When Sn<sub>2</sub>TaO<sub>4</sub>Cl [P4/mmm, no. 123] is calculated with r2SCAN meta-GGA, the volume is 14.8 Å³ per atom. We ran r2SCAN meta-GGA on Rb<sub>2</sub>GeTeO<sub>6</sub> [R3, no. 146] and found that its volume is 15.5 Å³ per atom. When ZrFeAs (zirconium iron arsenide) [P-62m, no. 189] is calculated with r2SCAN meta-GGA, the volume is 15.8 Å³ per atom. We ran DFT (PBE) on intermetallic YAc<sub>3</sub> [Pm-3m, no. 221] and found that its volume is 41.7 Å³ per atom. We ran r2SCAN meta-GGA on KAg<sub>3</sub>S<sub>2</sub> (potassium silver sulfide) [R-3m, no. 166] and found that its volume is 23.6 Å³ per atom. We ran r2SCAN meta-GGA on HoIrSi<sub>3</sub> (holmium iridium silicide) [I4mm, no. 107] and found that its volume is 16.9 Å³ per atom. We ran DFT (PBE) on intermetallic CsBa<sub>4</sub>Au<sub>5</sub> [Cmcm, no. 63] and found that its volume is 35.7 Å³ per atom. We ran r2SCAN meta-GGA on zircon-type TaBO<sub>4</sub> and found that its volume is 8.8 Å³ per atom. Experimentally, it has a volume of 8.82 Å³/atom (diffraction).